formula & symmetry & system & method & remark & calculated band gap [eV] & experiment \\
\hline
As₃BiIr₄S₄ & R3 & - & hybrid DFT (HSE06) & - & 2.05 & - \\
ScSiSe3 & R-3 & sheet, 1 layer & HSE12 & - & 2.48 & - \\
ordered Cd₀.₂Hg₀.₈S₀.₂Te₀.₈ & Imm2 & (100) facet, slab thickness = 4.5 Å & hybrid DFT (HSE06) & - & 2.13 & - \\
Al₂CoFe₄ & R-3m & (0001) facet, slab thickness = 11.5 Å & DFT (LDA) & - & 0.00 & - \\
OSTe & P2₁/m & - & DFT (r2SCAN) & - & 1.97 & - \\
SrIrIn2 & Cmcm & (001) surface, 8.0 Å film & hybrid DFT (HSE06) & - & 0.00 & - \\
Au5Ag4 & I4/mmm & (100) surface, 4.3 Å film & DFT (r2SCAN) & - & 0.00 & - \\
Pt3Cu4 & C2/m & (100) surface, 10.4 Å film & MGGAC & - & 0.00 & - \\
Cu₂MgSc & - & (10-10)-oriented film, thickness: approx. 11 Å, indexing: ordered cell & HISS+SOC & - & 0.00 & - \\
FeO₆Sr₂Ta & P2₁/c & - & hybrid DFT (HSE06) & not the ground state & 2.97 & FeO6Sr2Ta (alloy, Pnma): band gap 2.08 eV (nanostructure, diffuse reflectance) \\
ordered K₀.₅Li₀.₅NbO₃ & R3 & - & DFT (r2SCAN) & - & 4.52 & - \\
Ag₃MgZn₃ & - & (0001)-oriented film, thickness: approx. 9 Å, indexing: ordered cell & DFT (r2SCAN) & - & 0.00 & - \\